DFT results

Formula  Symmetry  System  Method  Remark  Result  measured
HfTe2  P-3m1  -  PBE+D3(BJ)  -  a-axis length 3.884 angstrom; unit-cell parameter c 6.552 angstrom  a = 3.949, c = 6.651 Å (octahedral, metal-rich sample)
Ti2HfCN2  P3m1  -  WC  -  D(E) averaged from about 0.4 eV below to about 0.4 eV above EF 0.350 states/eV per atom  -
GaSe  -  free-standing 2D crystal  GGA-PBEsol  -  EA 4.09 eV  -
Mn9Cu3CN2  P-3m1  -  GGA-PBEsol  -  V/N 10.5 Å3/atom  -
HfTi3Si2Ge2  Pm  -  WC  doubtful: the average over energy may be far from the value at the Fermi level itself, and can even change the other way  D(E) averaged from about 0.4 eV below to about 0.4 eV above EF 0.473 states/eV per atom  -
PtSn4(001) slab  Ccce  6.4 Å slab  GGA-PBEsol  -  vacuum work function 4.19 eV  PtSn4 (orthorhombic PtSn4, Ccce): work function = 4.7 eV (film, (010) face, photoemission secondary electron cut-off)
AgPd3  Pm-3m  -  LDA  doubtful  mixing energy relative to Ag and Pd in the Fm-3m structure -15.48 meV per atom  -
4H-BaRuO3  -  neutral point defect V_Ba (site 1 of 2), cell size N_atoms = 40  GGA-PBEsol  doubtful  D(E) averaged from about 0.4 eV below to about 0.4 eV above EF 0.590 states/eV per atom  -